Simulation summary

[AM05+SOC] rock-salt sodium iodide: theoretical smallest direct gap = 3.404 eV [experiment: band gap = 5.8 eV]
[vdW-DF-cx] SnGe2Te3 (Immm, no. 71): theoretical smallest direct gap = 0.162 eV
[GLLB-SC] Si2N2O (Cmc21), +2% uniaxial strain along [100]: theoretical smallest direct gap = 7.631 eV
[HSE06+D3(BJ)] Bi3SbTe6, nanosheet: theoretical smallest direct gap = 1.561 eV
[rev-vdW-DF2] Ge2SbAsTe5 (P3m1), +1% biaxial strain in the (0001) plane: theoretical smallest direct gap = 0.277 eV
[HSE06] molybdenum disulphide, nanosheet, with the lattice vectors of MoSe2: theoretical smallest direct gap = 1.791 eV
[HSE06] zirconium(IV) sulfide (P-3m1, no. 164): theoretical smallest direct gap = 2.296 eV
[B3PW91] half-Heusler HfPdSn (F-43m): theoretical smallest direct gap = 2.196 eV
[HSE06] ordered Sn0.5Ge0.5O2, nanosheet, uniaxially strained by +1.6% along a shortest lattice vector, transverse dimensions unchanged: theoretical smallest direct gap = 4.713 eV
[GFN1-xTB (tight binding)] ordered Ge0.2Si0.8 (R3m, no. 160), -2.25% [11-20] uniaxial strain (remark: doubtful: the gap is so narrow that the bands may be crossed or inverted): theoretical smallest direct gap = 0.898 eV
[r2SCAN] cubic STO (Pm-3m, no. 221), +1% (001) biaxial strain: theoretical smallest direct gap = 2.743 eV [experiment: unstrained SrTiO3 (cubic perovskite, Pm-3m): smallest direct gap = 3.77 eV (single crystal, 300 K, spectroscopic ellipsometry)]
[GW (G0W0 from PBE)] cubic perovskite TlGeI3: theoretical smallest direct gap = 0.728 eV
[PBEsol] BeHgZnTe3 (Cm, no. 8): theoretical smallest direct gap = 0.948 eV
[AM05] YSc2InN4 (Pmm2, no. 25): theoretical smallest direct gap = 0.622 eV
[GW (G0W0 from PBE)] BC2N (Pmm2, no. 25), -1.5% (100) biaxial strain: theoretical smallest direct gap = 3.332 eV
[PBE0@PBE] ordered GeS0.5Se0.5 (Pmn2_1, no. 31), -0.8% (010) biaxial strain: theoretical smallest direct gap = 2.244 eV [experiment: unstrained GeS0.5Se0.5 (alloy, Pnma): smallest direct gap = 1.38 eV (polarised absorption and photoreflectance)]
[HSE06@PBE] Ga2Ge2O7 (Fd-3m): theoretical smallest direct gap = 2.287 eV
[LDA] PbHfO2S (P4/mmm, no. 123), at 9 GPa: theoretical smallest direct gap = 1.107 eV
[r²SCAN+rVV10] scheelite-type strontium molybdate (I4_1/a, no. 88), [001]–[110] shear strain: +3%: theoretical smallest direct gap = 4.137 eV
[GW (G0W0 from PBE)] ordered Hf0.5Zr0.5O2 (Cmmm, no. 65), +1.6% [001] uniaxial strain: theoretical smallest direct gap = 5.237 eV
[LDA] Al4P3As (Amm2), -1.2% uniaxial strain along [010]: theoretical smallest direct gap = 1.345 eV
[PBE0] Sc5GaN6 (P4/mmm, no. 123): theoretical smallest direct gap = 1.803 eV
[PBE] InGaAl6N8 (C2/m): theoretical smallest direct gap = 3.152 eV
[HSE06@PBE] HfPtS4 (P2/m, no. 10), -2.4% (100) biaxial strain: theoretical smallest direct gap = 1.716 eV